According to r²SCAN, Ga4NAs3 in I-42m (remark: doubtful: the gap is so narrow that the bands may be inverted) has an electron effective mass of 0.03 electron masses.

According to r²SCAN, the neutral Cd vacancy (V_Cd) in BeCdSi2P4 in I-4 (supercell size: 32 atoms) (remark: doubtful: the moment doesn't fit the electron count, so bands are partly filled on this k-mesh) has a net spin moment of the cell of 1.795 μB and a largest spin moment on one atom of 0.197 μB.

According to GGA-PBEsol, ordered Ga0.2Al0.8As in Imm2 has a formation energy of -0.41 eV per atom.

According to TPSS, the (0001) face of ilmenite-type magnesium metasilicate (9.1 Å thick film) (remark: doubtful: it includes the strain energy of another functional's geometry) has a surface energy of 1.02 J/m².

According to GGA-PBE, ScInSi2O7 in C2 has a hole mass (harmonic mean over directions) of 2.304 m_e.

As measured, Co (Fm-3m) has a volume of 11.17 Å³/atom (diffraction). At the DFT-LDA level, Co in Fm-3m shows a volume of 10.1 Å³ per atom.

According to rev-vdW-DF2, the (11-20) face of molybdenum phosphide in P-6m2 (6.5 Å thick film) has a density of states within about 0.2 eV of the Fermi level of 0.791 states/eV per atom.

According to HSE03, the (010) face of yttrium hafnate in C2/m (4.7 Å thick film) has a calculated smallest direct gap of 4.274 eV.

At the EAM (force field) level, the (100) face of Ni2Cu5 in C2/m (4.0 Å thick film) shows a surface energy of 2.62 J/m².

At the r2SCAN+D3(BJ) level, ordered Zr0.25Ti0.75O2 in Cmmm shows a calculated widest gap near the Fermi level of 2.334 eV and a calculated gap between filled and empty levels of 2.334 eV.

At the GGA-PBE level, Mg3ZnSe4 in Pm-3m shows a calculated band gap of 0.00 eV.

At the GGA-PBEsol level, GeSi3C3Sn in R3m shows a lattice constant a of 3.346 Å and a lattice constant c of 34.23 Å.

As measured, CdTe (P63mc) has a band gap of 1.47 eV (film, UV-Vis absorption). At the HSE06@PBE level, wurtzite cadmium telluride in P6_3mc shows a calculated band gap of 1.29 eV.

At the GGA-PBE level, the (11-20) face of LuAuGe in P6_3mc (6.5 Å thick film) (remark: doubtful: it includes the strain energy of another functional's geometry) shows a surface energy of 1.28 J/m².

At the HSE06@PBE level, the (10-10) surface of MgZnSe2 in P63mc (10.8 Å film) shows a calculated smallest direct gap of 2.657 eV.

According to SCAN, the neutral Pt vacancy (V_Pt) in C15 SrPt2 (Pt-rich environment, 24 atoms per supercell) (remark: doubtful: it includes the strain energy of another functional's geometry) has a formation energy of 2.32 eV.